* Li4MoO5 (C2/c): r²SCAN+U volume 10.1 Å³/atom; vs experiment: Li4MoO5 (P-1): volume = 8.91 Å³/atom (diffraction)